Calculated properties

Compound & Space group & Functional & Remark & Result & measured \\
\hline
stannite-type Cu$_2$CdSiTe$_4$ & - & HSE06 & - & calculated energy gap 1.29 eV & - \\
Nb$_3$In & Pm$\bar{3}$n & r²SCAN & - & E$_{hull}$ (compound itself excluded from the hull) 33 meV per atom; DOS(E$_F$) 1.62 per eV per atom & - \\
Fe2MnGa & P4/mmm & r2SCAN, from the Fermi surface & - & average plasma frequency 3.51 eV & - \\
TiAuAl & P63/mmc & r2SCAN+rVV10 & - & V/N 16.2 Å³/atom & - \\
Sc2Ni3Si & P63/mmc & r²SCAN & - & ρ 5.98 g/cm^3; E$_{hull}$ (compound itself excluded from the hull) -37 meV per atom; cohesive energy 5.18 eV per atom; DOS(E$_F$) 0.45 per eV per atom & - \\
CsCo$_2$Sb$_2$ & I4/mmm & r²SCAN & - & magnetization M 0.00 μB/atom & - \\
chalcopyrite CuAlS$_2$ & I$\bar{4}$2d & r²SCAN & - & high-frequency dielectric constant ε$_∞$ 6.00; frequency of the lowest Γ-point optical mode 82 cm-1; wavenumber of the highest vibrational mode at the Brillouin zone center with TO–LO splitting 492 cm-1; average frequency of the IR-active modes 341 cm-1 & - \\
La$_9$Sc$_7$O$_{24}$ & P$\bar{1}$ & r²SCAN & - & enthalpy of formation -3.78 eV per atom & - \\
Na$_4$Mg$_4$Bi$_3$Sb & Pmc2$_1$ & r2SCAN+rVV10 & - & ρ 4.78 g/cm^3; E$_{hull}$ (compound itself excluded from the hull) 39 meV per atom; cohesive energy 2.36 eV per atom & - \\
CuCo$_3$O$_4$ & Cmce & r2SCAN+U & - & calculated energy gap 0.90 eV & - \\
CdReCO6 & P-1 & r²SCAN & - & V/N 17.2 Å³/atom & - \\
RbPd2As2 & C2/m & phonons alone in r2SCAN, at 300 K & - & electron mean free path λ at 300 K (r2SCAN) 5.9 nm & - \\
Li$_2$Ga & Cmcm & r²SCAN & - & V/N 15.3 Å³/atom & volume 15.83 Å³/atom (diffraction) \\
Br2Cl & C2 & the Bethe-Salpeter equation (on r2SCAN's bands) & - & S$_1$ exciton binding energy (BSE) 1.102 eV; first bright exciton energy above S$_1$ 0.000 meV; total oscillator strength f$_{tot}$ of the first bright exciton 1.21 per nm³; polarization-maximized oscillator strength of the lowest bright excitonic transition 3.6 per nm³; singlet–triplet exchange splitting of the lowest exciton 503.4 meV & - \\
Ti$_4$SnC$_3$ & P3m1 & r²SCAN & - & ρ 5.75 g/cm^3; E$_{hull}$ (compound itself excluded from the hull) 12 meV per atom; cohesive energy 6.51 eV per atom; DOS(E$_F$) 0.22 per eV per atom & - \\
wurtzite-stannite Cu$_2$CdSiSe$_4$ & - & r²SCAN & - & ρ 5.40 g/cm^3; E$_{hull}$ (compound itself excluded from the hull) -3 meV per atom; cohesive energy 3.43 eV per atom & - \\
Ca$_2$BeAsP & Cmc2$_1$ & HSE06 & - & magnetization M 0.00 μB/atom & - \\
Zr$_3$F$_{11}$ & C2 & r²SCAN & - & enthalpy of formation -3.90 eV per atom & - \\
ThB2C2 & P4/mbm & r²SCAN & - & magnetization M 0.00 μB/atom & - \\
CsTa2O5F & Imma & r2SCAN+rVV10 & - & ρ 6.81 g/cm^3; E$_{hull}$ (compound itself excluded from the hull) 53 meV per atom; cohesive energy 6.71 eV per atom & - \\
cubic BN & - & HSE06 & - & calculated energy gap 5.79 eV & band gap 6.4 eV (cubic) \\
delta-BiB$_3$O$_6$ & - & HSE06 & without LO-TO splitting & highest phonon wavenumber at q = 0 (without LO–TO splitting) 1351 cm-1 & BiB3O6 (C2): highest zone-centre phonon 1484 cm⁻¹ (single crystal, 300 K, polarized infrared reflectivity) \\
CdS & R$\bar{3}$m & HSE06+D3 & - & magnetization M 0.00 μB/atom & - \\
CdCl$_2$ & R$\bar{3}$m & the Bethe-Salpeter equation (on r2SCAN's bands) & - & S$_1$ exciton binding energy (BSE) 0.627 eV; first bright exciton energy above S$_1$ 143 meV; total oscillator strength f$_{tot}$ of the first bright exciton 0.89 per nm³; polarization-maximized oscillator strength of the lowest bright excitonic transition 2.7 per nm³; singlet–triplet exchange splitting of the lowest exciton 178.1 meV & exciton binding energy 0.5 eV \\